First-principles data

[r2SCAN+rVV10] ZnCo4Mo3Ge4 in I-42m: incompressibility = 199 GPa
[r2SCAN] Cr25Ge3 in P-4m2: incompressibility = 70 GPa
[r2SCAN] NiCo3Fe4 in P2/m: incompressibility = 196 GPa
[r2SCAN] Cu3IrMn4 in P4mm: incompressibility = 128 GPa
[r2SCAN+U+rVV10] Cu3Si4O12H2 in P-1: incompressibility = 54 GPa
[r2SCAN] AlMnRh2 in P4/mmm: incompressibility = 192 GPa
[r2SCAN+U] Mn3FeRe3F21 in Cc: incompressibility = 22 GPa
[r2SCAN+U] AlGa3Sc2FeCu5O13 in P3m1: incompressibility = 171 GPa
[r2SCAN] NbAlZnMgO6 in R3: incompressibility = 207 GPa
[r2SCAN] MnHfB4 in P6/mmm: incompressibility = 228 GPa
[r2SCAN+rVV10] ordered InSb0.25As0.75 in P-43m: incompressibility = 56 GPa
[r2SCAN+rVV10] NaIn4As3 in P-3m1: incompressibility = 39 GPa
[r2SCAN] NiMn3N antiperovskite: incompressibility = 137 GPa
[r2SCAN] Fe3Mo4Si5 in Amm2: incompressibility = 237 GPa
[r2SCAN+U] V3ZnO6 in Pc: incompressibility = 187 GPa
[r2SCAN] Fe8TaHf3 in P3m1: incompressibility = 157 GPa; vs expt.: Fe8TaHf3 (alloy, P63/mmc): bulk modulus 247 GPa (synchrotron X-ray diffraction to 10 GPa)
[r2SCAN] V3ZnN in R-3m: incompressibility = 162 GPa
[r2SCAN] Li6Sb2O7 in P1: incompressibility = 68 GPa
[r2SCAN+U] MoMn2O5 in I41/amd: incompressibility = 95 GPa
[r2SCAN] Mo2VS4 in C2/m: incompressibility = 98 GPa
[r2SCAN] ZrSbN3 in R3c: incompressibility = 193 GPa
[r2SCAN] OsRe4WC3 in Cmc21: incompressibility = 415 GPa
[r2SCAN+rVV10] CaY2Te4 in P2/m: incompressibility = 37 GPa
[r2SCAN] Sn2Co in I4/mcm: incompressibility = 105 GPa